Simulation summary

When RbV2OTe2 (P4/mmm) is calculated with HSE06, the calculated bandgap energy is 0.00 eV.
We ran r²SCAN+rVV10 on tetragonal Cs<sub>6</sub>PtSeI<sub>2</sub> (#99) and found that its calculated bandgap energy is 1.90 eV.
We ran r²SCAN on MoMn2Co3As3 (Imm2) and found that its calculated bandgap energy is 0.00 eV.
We ran r²SCAN+U on rhombohedral LiCr(CO<sub>3</sub>)<sub>2</sub> (#148) (remark: the magnetic order is undecided) and found that its net spin moment is 0.30 μB per atom.
We ran r²SCAN on V2Fe4ZnGe (P4/mmm) and found that its calculated density is 8.00 g/cc, its energy above the lowest-energy combination of other phases is 148 meV/atom, its E<sub>coh</sub> is 4.19 eV/atom and its DOS at E<sub>F</sub> is 0.36 per eV per atom.
When cubic Pt<sub>2</sub>ZrAl (#225) is calculated with r²SCAN, the formation energy per atom is -1.07 eV/atom.
When VMo4AlB2 (I4/mcm) is calculated with r²SCAN, the net spin moment is 0.00 μB per atom.
When orthorhombic UNpMnB<sub>6</sub> (#55) is calculated with r²SCAN, the V/N is 10.4 Å³/atom.
When Janus SnSeS (#156) is calculated with r²SCAN+rVV10, the calculated density is 5.15 g/cc, the energy above the lowest-energy combination of other phases is 14 meV/atom and the E<sub>coh</sub> is 3.55 eV/atom.
When Y2OsTl (P4/mmm) is calculated with r²SCAN, the V/N is 23.5 Å³/atom.
We ran r²SCAN on hexagonal Hf<sub>2</sub>Te (#194) and found that its formation energy per atom is -0.50 eV/atom.
When Mg3SbN (Pm-3m) is calculated with r²SCAN+rVV10, the bulk modulus K is 88 GPa.
When hexagonal sodium peroxide (Na<sub>2</sub>O<sub>2</sub>) (#189) (start: r²SCAN) is calculated with G0W0 from r²SCAN, the lowest direct E<sub>g</sub>^QP (G0W0 from r2SCAN) is 6.44 eV and the ΔE<sub>g</sub> (direct minus fundamental, G0W0 from r²SCAN) is 0.45 eV.
When DyPt4In (F-43m) is calculated with PBE, the calculated density is 15.75 g/cc, the energy above the lowest-energy combination of other phases is 39 meV/atom and the DOS at E<sub>F</sub> is 0.61 per eV per atom.
When cubic Ba<sub>2</sub>MnTeO<sub>6</sub> (#225) is calculated with r²SCAN, the largest atom-resolved magnetic moment is 4.13 μB, the magnetization is 0.00 T and the energy by which FM order is favored over the best competing order is -52 meV per magnetic atom. Experiment gives it an ordered moment of 4.34 μB (for Mn, 2.1 K, neutron powder diffraction).
We ran r²SCAN+rVV10 on cubic nickel(II) sulfide (NiS) (#225) and found that its net spin moment is 0.00 μB per atom.